DFT-PBEsol run on rhombohedral In₅N₂PAs₂ [R3m], +0.8% biaxial strain parallel to (0001) (remark: without LO-TO splitting) finished: top zone-centre optical mode = 506 1/cm
DFT-HSE06 run on MoPt [Pmma], +0.5% uniaxial strain along [001] (remark: without LO-TO splitting) finished: top zone-centre optical mode = 227 1/cm
PET-MAD-S 1.6 (machine-learned potential) run on tetragonal silver indium telluride (AgInTe₂) [I-42d], 1.5 GPa (remark: without LO-TO splitting) finished: top zone-centre optical mode = 169 1/cm; vs experiment: AgInTe2 (I-42d) at ambient pressure: highest zone-centre phonon = 168 cm⁻¹ (far-infrared reflectivity)
DFT (LDA) run on monoclinic KHBrI [Pm] (remark: without LO-TO splitting) finished: top zone-centre optical mode = 1387 1/cm